First-principles data

| Formula | Space group | Functional | Remark | Result | expt. |
|---|---|---|---|---|---|
| Ta2ReSe6 | Cm | PBE | - | largest atomic moment 0.24 μB; magnetisation 0.00 T; size of the spin polarisation at Fermi level 0.0 %; lead of parallel spins over the best other order -4 meV per magnetic atom | - |
| NdTiGe | P4/nmm | r²SCAN | 4f moments left out | largest atomic moment 0.81 μB; magnetisation 0.29 T; size of the spin polarisation at Fermi level 23 %; lead of parallel spins over the best other order 56 meV per magnetic atom | ordered moment 2.6 μB (for Nd, 2 K, neutron powder diffraction) |
| Fe3Pd2Zn | P-3m1 | PBE | - | largest atomic moment 2.94 μB; magnetisation 1.25 T; size of the spin polarisation at Fermi level 59 %; lead of parallel spins over the best other order 20 meV per magnetic atom | - |
| Li2V5Os | P-4m2 | r²SCAN | - | largest atomic moment 1.47 μB; magnetisation 0.00 T; size of the spin polarisation at Fermi level 0.0 %; lead of parallel spins over the best other order -29 meV per magnetic atom | - |
| CaTi2S4 | P2/m | r²SCAN+rVV10 | the magnetic order is undecided | largest atomic moment 0.67 μB; magnetisation 0.14 T; size of the spin polarisation at Fermi level 48 %; lead of parallel spins over the best other order 0.0 meV per magnetic atom | - |
| Li2FeO3 | Immm | r²SCAN+U | - | largest atomic moment 3.35 μB; magnetisation 0.00 T; size of the spin polarisation at Fermi level 0.0 %; lead of parallel spins over the best other order -14 meV per magnetic atom | - |
| Y2Ru2I | P6_3/mmc | r²SCAN+rVV10 | the magnetic order is undecided | largest atomic moment 0.43 μB; magnetisation 0.09 T; size of the spin polarisation at Fermi level 5 %; lead of parallel spins over the best other order 0.0 meV per magnetic atom | - |
| CoBeAl | I4mm | r²SCAN | the magnetic order is undecided | largest atomic moment 0.47 μB; magnetisation 0.13 T; size of the spin polarisation at Fermi level 47 %; lead of parallel spins over the best other order 1 meV per magnetic atom | - |
| CeOsPN | P4/nmm | r²SCAN | - | largest atomic moment 0.82 μB; magnetisation 0.00 T; size of the spin polarisation at Fermi level 0.0 %; lead of parallel spins over the best other order -10.7 meV per magnetic atom | - |
| EuSn3I8 | R-3m | r²SCAN+rVV10 | the magnetic order is undecided | largest atomic moment 6.92 μB; magnetisation 0.16 T; lead of parallel spins over the best other order 0.0 meV per magnetic atom | - |
| CuNi3O4 | Pm-3m | r²SCAN | - | largest atomic moment 1.58 μB; magnetisation 0.00 T; size of the spin polarisation at Fermi level 0.0 %; lead of parallel spins over the best other order -152 meV per magnetic atom | - |
| CoF2 | Fm-3m | HSE06 | - | largest atomic moment 2.72 μB; magnetisation 0.00 T; lead of parallel spins over the best other order -10 meV per magnetic atom | CoF2 (P42/mnm): ordered moment 2.57 μB (for Co, at a low temperature) |
| MoMn2B4 | Immm | PBE | - | largest atomic moment 1.67 μB; magnetisation 0.68 T; size of the spin polarisation at Fermi level 44 %; lead of parallel spins over the best other order 26 meV per magnetic atom | - |
| Nb2MoO3 | P4/mmm | r²SCAN | - | largest atomic moment 0.65 μB; magnetisation 0.00 T; size of the spin polarisation at Fermi level 0.0 %; lead of parallel spins over the best other order -47 meV per magnetic atom | - |
| LiCrS2 | I4_1/amd | r²SCAN | - | largest atomic moment 2.74 μB; magnetisation 0.00 T; lead of parallel spins over the best other order -7 meV per magnetic atom | LiCrS2 (P-3m1): ordered moment 2.26 μB (powder, for Cr, neutron diffraction) |
| LiNi3O4 | Pm-3m | r²SCAN | - | largest atomic moment 1.43 μB; magnetisation 0.00 T; size of the spin polarisation at Fermi level 0.0 %; lead of parallel spins over the best other order -25 meV per magnetic atom | - |
| SrN | C2/m | rev-vdW-DF2 | - | largest atomic moment 0.13 μB; magnetisation 0.06 T; size of the spin polarisation at Fermi level 9 %; lead of parallel spins over the best other order 8 meV per magnetic atom | - |
| Eu3ErGa2 | Pmc2_1 | r²SCAN | 4f moments left out; the magnetic order is undecided | largest atomic moment 6.93 μB; magnetisation 0.47 T; size of the spin polarisation at Fermi level 20 %; lead of parallel spins over the best other order -11 meV per magnetic atom | - |
| Li4Ti11B6O12 | P321 | r²SCAN | the magnetic order is undecided | largest atomic moment 0.14 μB; magnetisation 0.01 T; size of the spin polarisation at Fermi level 67 %; lead of parallel spins over the best other order 1.7 meV per magnetic atom | - |
| CrSeI | F-43m | r²SCAN+rVV10 | - | largest atomic moment 2.98 μB; magnetisation 0.43 T; lead of parallel spins over the best other order 3.3 meV per magnetic atom | - |
| Ti6OsSb | P4/mmm | r²SCAN | - | largest atomic moment 1.46 μB; magnetisation 0.43 T; size of the spin polarisation at Fermi level 65 %; lead of parallel spins over the best other order 50.9 meV per magnetic atom | - |
| Ti2MnBe2 | Fdd2 | r²SCAN | - | largest atomic moment 2.86 μB; magnetisation 0.20 T; size of the spin polarisation at Fermi level 28 %; lead of parallel spins over the best other order 4.4 meV per magnetic atom | - |
| LaTiGe | P4/nmm | r²SCAN | - | largest atomic moment 0.81 μB; size of the spin polarisation at Fermi level 21 % | - |
| MgCoRh2 | Fm-3m | r²SCAN | - | largest atomic moment 2.44 μB; magnetisation 0.81 T; size of the spin polarisation at Fermi level 81 %; lead of parallel spins over the best other order 59.6 meV per magnetic atom | - |